compound; symmetry; system; method; remark; volume [A^3/atom]; expt.
Sr2ZnBN3; P4/mmm; -; DFT (r2SCAN); -; 15.8; -
HfZrIrCo; F-43m; -; DFT (PBEsol); not the ground state; 16.5; -
rock-salt ZnO; Fm-3m; -0.5% [111] uniaxial strain; rigid-ion Morse (force field); -; 9.0; unstrained ZnO (P63mc): volume = 11.90 Å³/atom (293 K, diffraction)
C6H6O7; P212121; -; rVV10; -; 9.3; volume = 9.64 Å³/atom (292 K, diffraction)
La3Ru2Ga3; C2/m; -; r²SCAN+D3(BJ); -; 23.0; -
Hg3Zn3Se4Te2; P3m1; -; Stillinger-Weber (force field); -; 27.2; -
RuCo4NiPt2; R-3m; -; DFT (r2SCAN); -; 12.9; -
LaInOSe2; P4/nmm; -; DFT (PBEsol); -; 22.4; -
WRu6Ti5; Cmmm; -; DFT-LDA; -; 14.0; -
VCu3; Fm-3m; -; DFT-LDA; -; 11.4; -
Sr2CdSb2; Cmc21; -; MACE-MPA-0 (machine-learned potential); -; 33.8; -
MnCuCo4Sn2; P4/mmm; -0.75% biaxial strain parallel to (001); HISS; doubtful: it relaxed to a cell whose proportions differ from the given one's by over 8%; 14.9; -
Fe6Co2MnNi; P4mm; P4mm ordering, 14% unlike pairs; DFT (r2SCAN); -; 11.8; -
V4CdO10; Amm2; -; hybrid DFT (HSE06); -; 14.8; -
FeNiPt2; P-1; -; DFT (r2SCAN); -; 13.6; -
CBr3F3Ge; C2/m; under 2 GPa; rVV10; -; 20.9; -